{"compound": "Co₂V₃", "space_group": "C2/c", "method": "PBEsol", "volume [A^3/atom]": 12}
{"compound": "AsRh₃Zn₂", "space_group": "P-3m1", "method": "HSE06", "density of states N(E) averaged over approximately EF ± 0.2 eV [states/eV per atom]": 0.257}
{"compound": "Ta₅Ti₂", "space_group": "I4/mmm", "method": "SG4", "calculated band gap [eV]": 0.0}
{"compound": "C₆H₂I₄", "space_group": "P2₁/c", "method": "LDA", "remark": "doubtful", "effective mass of electrons [m_e]": 1.06}
{"compound": "GeMn₄Te₅", "space_group": "R-3m", "method": "HSE06", "remark": "not the ground state", "magnetic moment per atom [μB per atom]": 2.0}
{"compound": "Ge₄SiSn", "space_group": "P3m1", "method": "WC", "remark": "doubtful: it includes the strain energy of another functional's geometry", "heat of formation [eV/atom]": 0.1}
{"compound": "NbPt₂S₆", "space_group": "C2/m", "method": "rVV10", "volume [A^3/atom]": 21}
{"compound": "CoCuNi₄Ru₂", "space_group": "C222", "method": "PBEsol", "density of states N(E) averaged over approximately EF ± 0.2 eV [states/eV per atom]": 1.442, "G_VRH [GPa]": 114.8, "Young's modulus (Voigt–Reuss–Hill average) [GPa]": 300.1, "Poisson's ratio (Hill)": 0.307, "longitudinal sound velocity vl (polycrystalline) [km s⁻¹]": 6.305, "isotropic aggregate VS [km s⁻¹]": 3.325}
{"compound": "C₇H₇NO₃S", "space_group": "P-1", "system": "at 2 GPa", "method": "GW (G0W0 from r²SCAN)", "calculated minimum direct band gap [eV]": 4.166}
{"compound": "Hf2SnS5Se", "space_group": "P3m1", "method": "LDA", "remark": "doubtful: it includes the strain energy of another functional's geometry", "heat of formation [eV/atom]": -1.2}
{"compound": "LaScP2", "space_group": "R-3m", "method": "PBEsol+SOC", "density of states N(E) averaged over approximately EF ± 0.2 eV [states/eV per atom]": 0.147}
{"compound": "diyttrium tricarbide", "space_group": "I-43d", "system": "at 16 GPa", "method": "vdW-DF3-opt1", "density of states N(E) averaged over approximately EF ± 0.4 eV [states/eV per atom]": 0.344}
{"compound": "Sr2Zr3O8", "space_group": "C2/m", "system": "at 12 GPa", "method": "PBEsol", "effective mass of electrons [m_e]": 1.15}
{"compound": "SiGe", "space_group": "P-4m2", "system": "+1% biaxial strain in the (100) plane", "method": "HSE06", "volume [A^3/atom]": 22}
{"compound": "AsBa₂GePd₆", "space_group": "R-3m", "method": "HSE12s+SOC", "calculated band gap [eV]": 0.0}
{"compound": "PtSn₄", "space_group": "Ccce", "method": "r2SCAN", "a [Å]": 6.460, "lattice parameter b [Å]": 11.46, "c [Å]": 6.459, "crystallographic density Dx [g/cm3]": 9.305, "⟨dNN⟩ [Å]": 2.801, "shortest bond length from Pt to its first coordination sphere [Å]": 2.801, "observed": "a = 6.426, b = 11.381, c = 6.397 Å (diffraction, on the paper's own axes)"}
{"compound": "Al₃AsBi₄In₂", "space_group": "R3m", "method": "PBEsol", "elastic stiffness constant C44 [GPa]": 17.88, "Poisson's ratio (Hill)": 0.301, "longitudinal sound velocity vl (polycrystalline) [km s⁻¹]": 3.324, "isotropic aggregate VS [km s⁻¹]": 1.773, "ΘD (elastic) [K]": 185.2}
{"compound": "Al₂CaTe₄", "space_group": "I422", "method": "r2SCAN", "elastic stiffness constant C33 [GPa]": 83.08, "elastic stiffness constant C44 [GPa]": 19.58, "Poisson's ratio (Hill)": 0.308}
{"compound": "Ta2NbRe4", "space_group": "C2/m", "method": "r²SCAN-L", "density of states N(E) averaged over approximately EF ± 0.2 eV [states/eV per atom]": 0.611}
{"compound": "HI₂Sc", "space_group": "R3m", "system": "sheared by +4.5% between the [1-100] and [0001] axes", "method": "rVV10", "remark": "doubtful", "effective mass of electrons [m_e]": 1.07}
{"compound": "Ba₂BiPbS₆", "space_group": "P4/mmm", "method": "SCAN+rVV10", "calculated band gap [eV]": 0.0}
{"compound": "AlNi₄ZnZr₂", "space_group": "P-3m1", "method": "SevenNet-0 (machine-learned potential)", "bulk modulus B [GPa]": 152}
{"compound": "CoNb₄NiW₂", "space_group": "R-3m", "method": "LDA", "volume [A^3/atom]": 15}
{"compound": "CoGa₂SrZn", "space_group": "P4/mmm", "method": "LDA", "volume [A^3/atom]": 19}